| compound | symmetry | system | theory | remark | formation energy [eV per atom] | experimental value |
|---|---|---|---|---|---|---|
| TiAuCu2 | P4/mmm | - | PET-OMat-S (machine-learned potential) | - | -0.11 | - |
| Sb4S3Se3 | - | 2D form | PBE+D3 | doubtful: it includes the strain energy of another functional's geometry | -0.19 | - |
| In2GaAlN4 | P3m1 | ordering with P3m1 symmetry, 10% of pairs unlike | PET-OMAD-S (machine-learned potential) | - | -0.44 | - |
| YTaO4 | P-4m2 | - | DFT (r2SCAN) | doubtful: it includes the strain energy of another functional's geometry | -3.36 | YTaO4 (M' monoclinic, P2/c): formation enthalpy = -2067 kJ/mol (powder, 298 K, oxide melt solution calorimetry with literature oxide enthalpies) |
| Ti2Si3C5 | P3m1 | - | SevenNet-0 (machine-learned potential) | - | -0.26 | - |
| GeInSbSe4 | I-4m2 | - | SevenNet-0 (machine-learned potential) | - | -0.25 | - |
| Al2BiPO8 | P222 | - | DFT (LDA) | doubtful: it includes the strain energy of another functional's geometry | -1.88 | - |
| CdFeSTe | Pmmm | - | DFT (PBE) | doubtful: it includes the strain energy of another functional's geometry | 0.04 | - |
| In2GaSb3 | Cm | - | DFT (PBEsol) | - | -0.08 | - |
| In2PSb | R-3m | - | DFT (PBEsol) | - | -0.02 | - |
| Mo2ReS6 | P3m1 | - | PBE+D3(BJ) | - | -0.79 | - |
| TaCu | Pm-3m | - | PET-OMAD-S (machine-learned potential) | - | 0.19 | - |
| ZrPt3Si2Ge2 | Pm | - | TPSS | doubtful: it includes the strain energy of another functional's geometry | -0.49 | - |
| SrCaW2Se6 | P4/mmm | - | DFT (PBEsol) | - | -0.53 | - |
| GaB2As2P | Amm2 | - | rVV10 | - | 0.33 | - |
| Ag2CuAl | P4/mmm | - | rSCAN | doubtful: it includes the strain energy of another functional's geometry | -0.01 | - |
| ZrTiMo2Si4 | Pmm2 | - | r2SCAN+rVV10 | doubtful: it includes the strain energy of another functional's geometry | -0.33 | - |
| PbGeO2Te | I4mm | - | DFT (PBEsol) | - | -0.73 | - |
| CaHfO2F2 | R3m | - | DFT (PBEsol) | doubtful: it includes the strain energy of another functional's geometry | -3.66 | - |
| TiSi4C5 | I-4m2 | - | DFT (r2SCAN) | - | -0.28 | - |
| Sc2InGaN4 | P2/m | - | SevenNet-l3i5 (machine-learned potential) | - | -0.88 | - |
| Ca2ZrTiO6 | Pmm2 | - | DFT (PBEsol) | doubtful: it includes the strain energy of another functional's geometry | -3.20 | - |
| WHf2SnS8 | C2/m | - | DFT (PBEsol) | doubtful: it includes the strain energy of another functional's geometry | -1.00 | - |
| RuNi2Pb | Fm-3m | - | PET-OMat-S (machine-learned potential) | - | 0.43 | - |
| MgZn2S3 | Cm | Cm order | PET-OMat-S (machine-learned potential) | - | -1.01 | - |
| CdHg2Se3 | Cm | - | DFT (PBEsol) | - | -0.34 | - |
| PtNi3GeSi3 | Pm | - | DFT (LDA) | - | -0.55 | - |
| Rb2PbSnI6 | P4/mmm | - | PBEsol+D3(BJ) | doubtful: it includes the strain energy of another functional's geometry | -1.30 | - |
| CdSnO2 | P4/nmm | - | rev-vdW-DF2 | - | -1.06 | - |
| HfMo3N4 | P-3m1 | - | PET-MAD-S 1.6 (machine-learned potential) | - | -0.74 | - |
| NaAg3I4 | P-43m | - | PBE+D3(BJ) | - | -0.63 | - |
| In2LiGe | F-43m | - | DFT (PBE) | - | -0.01 | - |